Simulation summary

DFT (r2SCAN) gives La2Ni2SnSiAs2 (P4mm, tetragonal) an incompressibility of 76 GPa.

r2SCAN+D3(BJ) predicts that Y2OS2 (P4/nmm, tetragonal) (keeping the Bi2OS2 lattice) has an incompressibility of 64 GPa.

PET-OMat-S (machine-learned potential) gives PtAg6 (I4/mmm, tetragonal) an incompressibility of 102 GPa.

MACE-MPA-0+D3(BJ) (machine-learned potential) gives SnS2 (P42/nmc, tetragonal) an incompressibility of 29 GPa. As measured, SnS2 (P-3m1) has a bulk modulus of 27.9 GPa.

DFT-PBEsol gives ordered LaAl0.75In0.25 (C2/m, monoclinic) an incompressibility of 56 GPa.

DFT-PBEsol predicts that TaHg3 (P-6m2, hexagonal) has an incompressibility of 112 GPa.

LDA+U predicts that Cs2NaCrF6 (Fm-3m, cubic) has an incompressibility of 57 GPa.

DFT (r2SCAN) predicts that In2GaBAs4 (I-42m, tetragonal) has an incompressibility of 73 GPa.

PET-OMAD-S (machine-learned potential) gives Sc4SeS3 (Cmmm) an incompressibility of 96 GPa.

PET-OMat-S (machine-learned potential) gives HT-TiPtGe (Pnma) an incompressibility of 168 GPa.

DFT-PBEsol gives GaSbAl4N2P4 (Cm, monoclinic) an incompressibility of 94 GPa.

hybrid DFT (HSE06) gives MgTiAu4 (Cmmm, orthorhombic) an incompressibility of 141 GPa.

PET-OMat-S (machine-learned potential) gives Mo3IrN (Pm-3m, cubic) (keeping the Cr3IrN lattice) an incompressibility of 689 GPa.

PET-OMAD-S (machine-learned potential) gives Ta2NbW2Al4 (C2/m) an incompressibility of 166 GPa.

DFT (r2SCAN) predicts that TaWCo4 (P-3m1) has an incompressibility of 292 GPa.

SevenNet-l3i5 (machine-learned potential) predicts that Ti3IrPd2Ge2Si (Amm2, orthorhombic) has an incompressibility of 168 GPa.

DFT-PBEsol predicts that Nb2AlC MAX phase has an incompressibility of 183 GPa. Measurements on it find a bulk modulus of 165 GPa (polycrystal, ultrasonic speeds of sound).

r2SCAN+D3(BJ) predicts that NbVSe4 (Pm, monoclinic) has an incompressibility of 43 GPa.

SevenNet-l3i5 (machine-learned potential) predicts that Sr3MnFeO7 (Cmmm) has an incompressibility of 114 GPa.

PET-OMat-S (machine-learned potential) predicts that RuAgCo (P3m1, trigonal) has an incompressibility of 157 GPa.

hybrid DFT (HSE06) gives ordered Zr0.5Ti0.5C (P-3m1, trigonal) an incompressibility of 251 GPa.

MACE-MPA-0 (machine-learned potential) gives MgSc2Te4 (Ama2) an incompressibility of 7 GPa.

MACE-MPA-0 (machine-learned potential) predicts that Ca4Rh2Au2CN (I4/mmm, tetragonal) has an incompressibility of 76 GPa.

DFT-PBEsol predicts that V4WCr3N4 (Amm2, orthorhombic) has an incompressibility of 312 GPa.

DFT-PBEsol predicts that Mg5Ni6Al (Immm) (on the lattice of Mg5Pt6Al) has an incompressibility of 55 GPa.

SevenNet-l3i5 (machine-learned potential) predicts that In4AlP4Sb (Imm2, orthorhombic) has an incompressibility of 59 GPa.

PET-OMat-S (machine-learned potential) predicts that BaGe3S4 (Cmmm, orthorhombic) has an incompressibility of 57 GPa.

PET-OMat-S (machine-learned potential) gives ZrMnRh2 (P4/mmm, tetragonal) an incompressibility of 162 GPa.

vdW-DF3-opt2 predicts that double perovskite Ba2CdWO6 (Fm-3m, cubic) has an incompressibility of 131 GPa.

DFT-PBEsol gives Sr3MgO (Pm-3m, cubic) an incompressibility of 34 GPa.

GFN1-xTB (tight binding) gives GeSi5 (R32, rhombohedral) an incompressibility of 82 GPa.

MACE-MPA-0 (machine-learned potential) predicts that Ca2RuSbO6 (C2/m) has an incompressibility of 145 GPa.